Computed values

When Bi2AuPt7Sb2 [I4/mmm] is calculated with DFT-r2SCAN, the average volume per atom is 21.1 Å³/atom. When CaTlRbBr6 [P-31c] is calculated with r2SCAN+rVV10, the average volume per atom is 37.0 Å³/atom. When Sr3Ni2In3 [C2/m] is calculated with DFT-r2SCAN, the average volume per atom is 27.2 Å³/atom. When In2Pd4LaCa [P-6m2] is calculated with DFT-r2SCAN, the average volume per atom is 21.4 Å³/atom. When Zn4Sr3Ba2 [P2_1/c] is calculated with DFT-r2SCAN, the average volume per atom is 36.4 Å³/atom. We ran DFT-r2SCAN on PtFe [C2/m] and found that its average volume per atom is 14.0 Å³/atom. Experimentally, PtFe (P4/mmm) has a volume of 13.70 Å³/atom (diffraction). We ran DFT-r2SCAN on IrRhNb6 [Pm-3] and found that its average volume per atom is 17.1 Å³/atom. We ran r2SCAN+U on CuAg2P2O7 [C2/c] and found that its average volume per atom is 13.4 Å³/atom. We ran DFT-r2SCAN on Zn2K4Fr2O5 [C2/m] and found that its average volume per atom is 21.4 Å³/atom. When Rh7Ni3 [P-1] is calculated with DFT-r2SCAN, the average volume per atom is 13.0 Å³/atom. When ordered Rb0.5K0.5H [R-3m] is calculated with DFT-r2SCAN, the average volume per atom is 24.8 Å³/atom. We ran r2SCAN+rVV10 on Bi4Ga2Ca3 [C2/c] and found that its average volume per atom is 31.1 Å³/atom.